r²SCAN+U run on CaMnTeO6 (space group P312) (remark: without LO-TO splitting) finished: ω_max(Γ) = 701 cm⁻¹
r2SCAN run on Dy2Se3 (space group Pnma) (remark: without LO-TO splitting) finished: ω_max(Γ) = 208 cm⁻¹
r2SCAN run on Cu2O5P (space group Pnnm) (remark: has imaginary modes; without LO-TO splitting) finished: ω_max(Γ) = 1076 cm⁻¹
r2SCAN run on Ag2Al2Se3S (space group C2) (remark: without LO-TO splitting) finished: ω_max(Γ) = 420 cm⁻¹
r2SCAN run on PbSr2F6 (space group Immm) (remark: without LO-TO splitting) finished: ω_max(Γ) = 332 cm⁻¹
r²SCAN+U run on Au3FeO6 (space group C2/m) (remark: without LO-TO splitting) finished: ω_max(Γ) = 728 cm⁻¹
r²SCAN+rVV10 run on alpha-GeSe (space group Pnma) (remark: without LO-TO splitting) finished: ω_max(Γ) = 235 cm⁻¹; vs expt.: GeSe (gamma, hexagonal layered, P63mc): highest zone-centre phonon 269 cm⁻¹ (Raman spectroscopy)
r²SCAN+rVV10 run on SiH (space group P-3m1) (remark: without LO-TO splitting) finished: ω_max(Γ) = 2188 cm⁻¹
r2SCAN run on Pt3Zn2O8 (space group C2/m) (remark: without LO-TO splitting) finished: ω_max(Γ) = 682 cm⁻¹
r²SCAN+U run on MnFeP2O8 (space group P21/m) (remark: without LO-TO splitting) finished: ω_max(Γ) = 1205 cm⁻¹
r²SCAN+rVV10 run on C6H10S (space group C2/c) (remark: without LO-TO splitting) finished: ω_max(Γ) = 3206 cm⁻¹
r2SCAN run on Sc2SiO7C (space group P-1) (remark: without LO-TO splitting) finished: ω_max(Γ) = 1497 cm⁻¹